Calculated properties

formula & space group & system & method & remark & atomic volume [Å^3/atom] & lab value \\
\hline
InTe (indium telluride) & P6$_3$/mmc, #194 & - & PET-OMAD-S+D3(BJ) (machine-learned potential) & - & 33 & InTe (Fm-3m): volume 29.22 Å³/atom (diffraction) \\
LaRhGe3 & I4mm & +1% biaxial strain in the (001) plane & PET-OMAD-S (machine-learned potential) & - & 19 & - \\
Ca3Gd2Al9 & R3m & - & PBE+U & - & 22 & - \\
Ag-Cu-Al compound Ag$_2$CuAl$_2$ & Immm, #71 & - & PET-MAD-S 1.6 (machine-learned potential) & - & 15 & - \\
ZrMoS$_4$ (zirconium molybdenum sulfide) & P2/m, #10 & - & rev-vdW-DF2 & - & 19 & - \\
Zr-Pt-Ni compound Zr$_2$PtNi & Amm2, #38 & -0.75% biaxial strain in the (001) plane & PET-OMAD-S (machine-learned potential) & - & 17 & - \\
Fe-Co-Pt compound FeCo$_2$Pt$_2$ & I4/mmm, #139 & - & EAM (force field) & doubtful: it relaxed to a cell whose proportions differ from the given one's by over 8% & 12 & - \\
Co$_3$NiSi$_8$ (cobalt nickel silicide) & Cmmm, #65 & - & GFN1-xTB (tight binding) & - & 14 & - \\
SnGeSi & Cm, #8 & +2.4% biaxial strain in the (100) plane & DFT-PBE & - & 27 & - \\
Li-Ba-Bi compound LiBaBi & P$\bar{6}$2m, #189 & +1% uniaxial strain along [0001] & PBE+D3 & - & 34 & - \\
Ba2AlTaO6 & Fm-3m & started as Fm-3m & r²SCAN+D3(BJ) & - & 13 & - \\
cubic Na$_3$Bi & - & - & MACE-MPA-0 (machine-learned potential) & - & 28 & - \\